Formula; Space group; Case; Functional; Remark; Result; lab value
Hf₂ZrS₆; C2/m; (001)-plane biaxial strain: +1%; PBE+D3(BJ); doubtful; m_e* 0.63 m_0; -
CsH₂PO₄; P2₁/m; uniaxially strained by -3% along [001]; AM05; -; cell volume per atom 14.4 Å3/atom; unstrained CsH2PO4 (P21/m): volume 14.67 Å³/atom (diffraction)
WSiC₂; R3m; -; PBEsol; -; lowest optical phonon frequency at Γ (imaginary shown as negative) 132.6 cm⁻¹; -
LiCuTi₄S₈; F4̄3m; uniaxially strained by +2% along [111]; WC; doubtful; near-Fermi-level density of states (DOS, window half-width ≈ 0.4 eV) 0.491 states/eV per atom; -
In3GaP4; Amm2; +3.38% shear strain between [100] and [010]; PBE; without LO-TO splitting; highest optical phonon frequency at Γ 327 cm⁻¹; -
KI; -; sheet; PBE; -; electron affinity 1.77 eV; -
MgCd5S3Se3; Pm; -; MACE-MPA-0 (machine-learned potential); -; "Voigt–Reuss–Hill shear modulus 14.30 GPa; VRH-averaged elastic modulus E 38.81 GPa; ν (Hill average) 0.357; longitudinal wave velocity of the polycrystalline aggregate 3.743 km/s; isotropic aggregate V_S 1.764 km/s; elastic Debye temperature θ_D 195.4 K"; -
MoSSe; -; sheet; WC; -; calculated E_gap 1.60 eV; -